Calculated properties

[DFT (r2SCAN)] CaLaBiHfO6 (R3): mass density = 7.40 g/cm³, energy relative to the most stable decomposition products = 79 meV per atom, cohesive energy per atom = 6.19 eV per atom
[hybrid DFT (HSE06)] TlAuS2 (Pmmm): theoretical band gap Eg = 0.6 eV
[the study of adsorption in HSE06 (starting from r2SCAN's structures)] LiCuZnSiS4 (I-4), (100) surface, slab: large: energy of adsorption of CO from the Heyd–Scuseria–Ernzerhof (HSE06) functional = -0.68 eV
[DFT (r2SCAN)] LuBi3O6 (R-3, #148): mass density = 8.83 g/cm³, energy relative to the most stable decomposition products = 67 meV per atom, cohesive energy per atom = 4.68 eV per atom
[G0W0@r2SCAN] Sc2Al2C3 (R-3m, #166), start: r²SCAN: minimum direct G0W0 band gap (r2SCAN starting point) = 1.21 eV, r2SCAN-based G0W0 direct–fundamental gap difference = 0.56 eV
[DFT (r2SCAN)] WGa2 (P6222): volume = 15 Å3/atom
[DFT (r2SCAN)] Co4Si3P (R3, #146), (11-20) slab, no spin: surface energy γ = 1.4 J/m^2
[r2SCAN with independent particles and HSE06's gap, at long wavelengths] Na2Li2Sr2CaSi2N6 (Cm, #8), gap: HSE06, wavelength: 589, thickness: 500: zero-frequency IPA refractive index n(0) = 2.08, static birefringence Δn (IPA) = 0.076
[DFT (r2SCAN)] Ni7PtSi8 (P-1, #2), He at an interstitial site: binding energy of a single interstitial He atom = -3.47 eV, lattice volume expansion due to a single helium interstitial = 6.7 Å^3, change in total cell magnetisation on addition of one helium atom = 0.00 μB
[DFT (r2SCAN)] LaOF (Pnma, #62): volume = 15 Å3/atom [measured: LaOF (R-3m): volume 15.96 Å³/atom (diffraction)]
[DFT (r2SCAN)] Hf2ZrO6 (Pca21, #29), (120) slab: surface energy γ = 1.6 J/m^2
[hybrid DFT (HSE06)] Ca6La6BiGa17O6S36 (P1, #1): theoretical band gap Eg = 3.1 eV